Benchmark for CdSeO3 (Pnma)

Volume
- calculated, MACE-MPA-0 (machine-learned potential): 14.23 Å³/atom
- calculated, GGA-PBEsol: 13.42 Å³/atom
- calculated, GGA-PBE: 14.29 Å³/atom
- calculated, AM05: 11.85 Å³/atom
- calculated, r2SCAN+rVV10: 13.38 Å³/atom
- calculated, SevenNet-0 (machine-learned potential): 14.43 Å³/atom
- calculated, PET-OMAD-S (machine-learned potential): 13.47 Å³/atom
- calculated, LDA: 12.63 Å³/atom
- calculated, r²SCAN: 13.62 Å³/atom
- calculated, r2SCANh: 13.52 Å³/atom
- calculated, PET-OMat-S (machine-learned potential): 12.28 Å³/atom
- measured: 13.43 Å³/atom (298 K, diffraction)